Computed values

compound	space group	system	method	result	experiment
Cr4PtC2P	Ibam, #72	-	DFT-PBE	maximum spin magnetic moment on a single atom 1.050 μB	-
Na3MnCPO7	P21/m	+1.6% uniaxial strain along [010], other dimensions held	mBJ	maximum spin magnetic moment on a single atom 4.596 μB	-
ilmenite-type SnMnO3	R-3	-	revPBE	maximum spin magnetic moment on a single atom 4.564 μB	-
V4GaS8	F-43m, #216	-	DFT-HSE06	maximum spin magnetic moment on a single atom 1.426 μB	V4GaS8 (R3m): ordered moment 0.3 μB (for V, the larger of two sites' moments, at 1.5 K, by neutron diffraction, on a powder)
Fe2TeO6	P42/mnm	spins alternating (100) planes	DFT-PBE	maximum spin magnetic moment on a single atom 3.627 μB	Fe2TeO6 (P42/mnm): ordered moment 4.19 μB (for Fe, 4.2 K)
Na2MnGeS4	I-42m, #121	-3.6% biaxial strain in the (110) plane	DFT-PBEsol	maximum spin magnetic moment on a single atom 4.011 μB; E(ε) − E(0) 14.24 meV per atom; average in-plane normal stress (+ tensile, − compressive) -3.179 GPa	-
SrCo4InO7	Cmc2_1, #36	-	PBE+U	maximum spin magnetic moment on a single atom 2.950 μB	-
Rb2AgFe3F12	C2/m, #12	-	PBE+U	maximum spin magnetic moment on a single atom 4.420 μB	-
RbCdCoF6	Imma, #74	-	PBE+U	maximum spin magnetic moment on a single atom 3.240 μB	-
MnInGaO4	R3m, #160	on the lattice of CuInGaO4	DFT-r2SCAN	maximum spin magnetic moment on a single atom 3.933 μB	-
TiVO4	Pc	+1% uniaxial strain along [001]	LDA+U	maximum spin magnetic moment on a single atom 1.011 μB	-
NaCrVO5	Pmn21	-	DFT-r2SCAN	maximum spin magnetic moment on a single atom 1.220 μB	-
MnP-type FeAs	Pnma, #62	+1.2% biaxial strain in the (010) plane	DFT-PBE	maximum spin magnetic moment on a single atom 1.210 μB; E(ε) − E(0) 2.946 meV per atom; average in-plane normal stress (+ tensile, − compressive) 3.085 GPa	unstrained FeAs (orthorhombic MnP-type, Pnma): ordered moment 0.5 μB (powder, for Fe, 12 K, neutron diffraction)
Hg2VO4	Fd-3m, #227	-	DFT-r2SCAN	maximum spin magnetic moment on a single atom 0.000 μB	-
MnS	I-4m2	+2% biaxial strain in the (001) plane	DFT-PBE	maximum spin magnetic moment on a single atom 3.898 μB; E(ε) − E(0) 3.175 meV per atom; average in-plane normal stress (+ tensile, − compressive) 1.246 GPa	unstrained MnS (α, Fm-3m): ordered moment 5 μB (for Mn, low temperature, neutron diffraction)
SbVS4	P-6m2, #187	spins alternating (10-10) planes	vdW-DF-cx	maximum spin magnetic moment on a single atom 0.004 μB	-
Mn5MoO8	C2, #5	-	PBE+U	maximum spin magnetic moment on a single atom 4.610 μB	-
Ca3Mn3SiGe2	P6_3/mmc, #194	-	DFT-PBE	maximum spin magnetic moment on a single atom 3.720 μB	-
KMgNiF6	Imma, #74	-	DFT-r2SCAN	maximum spin magnetic moment on a single atom 2.190 μB	-
EuB2Se4	R-3, #148	-	PBE+U	maximum spin magnetic moment on a single atom 6.750 μB	-
Gd5Ni6In11	Cmmm, #65	-	PBE+U	maximum spin magnetic moment on a single atom 6.930 μB	-
Co2Hf3Sn4	Cm, #8	-	DFT-PBE	maximum spin magnetic moment on a single atom 0.000 μB	-
CuVSiO4	Cmcm, #63	-	PBE+U	maximum spin magnetic moment on a single atom 1.960 μB	-
CdMnSeTe	Cm, #8	-0.75% uniaxial strain along [100]	DFT (LDA)	maximum spin magnetic moment on a single atom 4.168 μB	-